First-principles data

Calculations on SnSi2Ge3 (Imm2) (-0.5% uniaxial strain along [001]) with r²SCAN yield a wavenumber of the lowest-lying optical phonon at the Brillouin zone centre (negative if imaginary) of 73.18 cm⁻¹.
With DFT-LDA, we obtain for CdEu (R3̄m, no. 166) a net spin moment of 3.64 μ_B/atom.
With GGA-PBE, we obtain for Ag₄CGeS₆ (Cm, no. 8) (remark: doubtful) an average high-frequency dielectric constant of 6.915 and an orientationally averaged refractive index in the long-wavelength limit of 2.630.
With SevenNet-0 (machine-learned potential), we obtain for As₂MnO₆ (P3̄1m, no. 162) (under uniaxial strain of -2.4% in the [112̄0] direction) an E(ε) − E(0) of 4.346 meV/atom and a σ_uniaxial (tensile > 0) of -5.278 GPa.
With SevenNet-l3i5 (machine-learned potential), we obtain for C₃MoSi₂ (P3m1, no. 156) an E_f of 0.02 eV atom⁻¹.
With PBE+D3(BJ), we obtain for NbS₄W (P6̄m2, no. 187) a V/N of 18.0 A^3/atom.
With WC, we obtain for hcp Cu (P63/mmc) (+2.4% biaxial strain in the (11-20) plane, other dimensions held) (remark: doubtful) an E(ε) − E(0) of 13.76 meV/atom.
With r²SCAN, we obtain for AlAs₂In₃P₂ (Cm, no. 8) an effective mass of electrons of 0.08 m_0.
Calculations on ordered Hf₀.₅Zr₀.₅B (P4/mmm, no. 123) with r²SCAN yield a V/N of 14.4 A^3/atom.
Measurements on AlNi (Pm-3m) find a bulk modulus of 158 GPa. With EAM (force field), we obtain for B2 AlNi (Pm3̄m, no. 221) a bulk modulus B0 of 162 GPa.
With SevenNet-l3i5 (machine-learned potential), we obtain for NiFe (R-3m) an E_f of -0.04 eV atom⁻¹.
Calculations on As₂Bi₂GaIn₃ (R3m, no. 160) with PET-OMAD-S (machine-learned potential) yield an E_f of -0.04 eV atom⁻¹.
With GGA-PBE, we obtain for Mg₃N₆Si₂Sn (P31m, no. 157) (+1% biaxial strain parallel to (112̄0)) an E(ε) − E(0) of 1.945 meV/atom and a mean biaxial stress (tension positive) of 2.691 GPa.
With GGA-PBE, we obtain for S₈Sn₃W (R3̄m, no. 166) (-1.6% biaxial strain parallel to (0001)) an average DOS within approximately ±0.4 eV of the Fermi level of 0.392 states/eV per atom.
Calculations on GeSb₂SeTe₃ (Imm2, no. 44) with PET-OMat-S (machine-learned potential) (remark: without LO-TO splitting) yield an ω_max(Γ) of 168 cm⁻¹.
With CHGNet 0.3.0 (machine-learned potential), we obtain for Ge₃Nb₅ (I4/mcm, no. 140) (-4.5% (110) biaxial strain, out-of-plane dimension fixed) an E(ε) − E(0) of 84.46 meV/atom and a mean biaxial stress (tension positive) of -20.80 GPa.
Calculations on Cl₄Hf (P2/c, no. 13) (under uniaxial strain of -1% in the [001] direction) with PET-OMAD-S+D3(BJ) (machine-learned potential) yield an E(ε) − E(0) of 0.293 meV/atom and a σ_uniaxial (tensile > 0) of -0.379 GPa.
With PW91, we obtain for GeSi₃Ti₂Zr₂ (Pm, no. 6) (remark: doubtful: it includes the strain energy of another functional's geometry) an E_f of -0.76 eV atom⁻¹.
With GGA-PBE, we obtain for HfO₆RuSr₂ (I4/m, no. 87) a calculated density of 6.960 g/cm^3, a mean NN distance of 2.138 angstrom, a unit-cell parameter a of 5.684 angstrom, a unit cell dimension c of 8.134 angstrom and an average nearest-neighbor distance at the 6-coordinate Hf site of 2.065 angstrom.
Calculations on ordered Ga₀.₅In₁.₅O₃ (Pm, no. 6) (+3% uniaxial deformation along [100], cell otherwise fixed) with optB88-vdW (remark: doubtful) yield a harmonic average of the effective mass of holes over crystal directions of 2.047 m_0.
Calculations on C₂GaPbY₆ (P4/mmm, no. 123) with r²SCAN (remark: doubtful: it includes the strain energy of another functional's geometry) yield an E_f of -0.70 eV atom⁻¹.
Calculations on ordered Ge₀.₅Sn₀.₅O (P4mm, no. 99) with rev-vdW-DF2 yield a V/N of 16.0 A^3/atom.
As measured, unstrained Ba2GaTe5Y (Cmc21) has a band gap of 1.08 eV (powder, diffuse reflectance). Calculations on Ba₂GaTe₅Y (Cmc2₁, no. 36) (under uniaxial strain of -1.2% in the [001] direction) with DFT-LDA yield a calculated E_gap of 0.23 eV.
With GGA-PBE, we obtain for ordered Mg₀.₇₅Zn₀.₂₅O (Imm2, no. 44) (under uniaxial strain of +1% in the [100] direction) a distance from Mg to its farthest first-shell neighbor of 2.150 angstrom and a ⟨ε⊥⟩ of -0.387 %.